Computed values

At the DFT (PBEsol) level, fcc calcium (space group Fm-3m) shows a calculated density of 1.641 g/cm^3, a mean nearest-neighbour distance of 3.857 Å, a lattice parameter a of 5.454 Å and an avg. NN distance at the Ca site (12 neighbors) of 3.857 Å. Experimentally, it has a density of 1.55 g/cm³ (fc cubic, 293 K) and a = 5.56 Å (fcc, X-ray diffraction).
At the PBE+D4 level, zinc-blende gallium(III) phosphide (space group F-43m) (under biaxial strain of -2% in the (111) plane) shows an average electronic part of the relative permittivity of 10.16 and an isotropically averaged refractive index n(λ → ∞) of 3.188. In experiments on unstrained GaP (F-43m), the refractive index is 3.02. In experiments on unstrained GaP (zincblende, F-43m), the electronic permittivity is 9 (298 K).
At the PET-OMAD-S (machine-learned potential) level, Hf$_{2}$ZrC$_{3}$ (space group Immm) shows a Voigt–Reuss–Hill shear modulus of 151.7 GPa, a polycrystalline Young's modulus (Hill) of 371.1 GPa, a Hill-averaged Poisson ratio of 0.223, a polycrystalline longitudinal elastic wave velocity v$_{l}$ of 6.278 km/s, a transverse wave speed c$_{T}$ in a polycrystalline solid of 3.747 km/s and a θ$_{D}$^el of 533.4 K.
At the DFT (PBE) level, Hg$_{2}$S (space group Pn-3m) (remark: doubtful) shows an electronic density of states near the Fermi level (within about 0.2 eV) of 0.690 states/eV per atom.
According to DFT (LDA), ScAuSi (space group F-43m) has a volume of 18.7 Å3/atom. As measured, ScAuSi (P-6m2) has a volume of 17.42 Å³/atom (diffraction).
According to DFT (PBEsol), LiBPbO$_{4}$ (space group I-4) has a ΔH$_{f}$ of -1.75 eV atom⁻¹.
At the PET-MAD-S 1.6+D3(BJ) (machine-learned potential) level, 2H delafossite copper indium oxide (under 8 GPa) shows a κ$_{l}$,avg (300 K) of 11.21 W/(m K), a κ$_{ph}$(300 K) perpendicular to the c axis of 12.26 W/(m K), a κ$_{ph}$ ∥ c at 300 K of 9.104 W/(m K) and a lattice thermal conductivity (κ$_{xx}$ + κ$_{yy}$ + κ$_{zz}$)/3 at 300 K with one isotope per element of 11.27 W/(m K).
At the DFT (r2SCAN) level, LiPGeO$_{4}$ (space group I-4) (lattice parameters set to LiBGeO$_{4}$ values) shows a calculated E$_{g}$ of 2.75 eV.
According to DFT (PBEsol), NaCl-type indium monotelluride has an electronic density of states near the Fermi level (within about 0.2 eV) of 0.452 states/eV per atom and a mean magnitude of the group velocity on the Fermi surface of 10.27 10⁵ m/s.
At the DFT (PBEsol) level, rock-salt KBr (space group Fm-3m) shows a volume of 35.2 Å3/atom. Experiment gives it a volume of 35.69 Å³/atom (diffraction).
According to DFT (PBE), Ni3Sn-type Rh$_{3}$Mo has an electronic density of states near the Fermi level (within about 0.2 eV) of 0.808 states/eV per atom.
At the DFT (PBEsol) level, CrB-type vanadium monoboride (remark: without LO-TO splitting) shows a highest phonon wavenumber at q = 0 (without LO–TO splitting) of 800 cm^-1.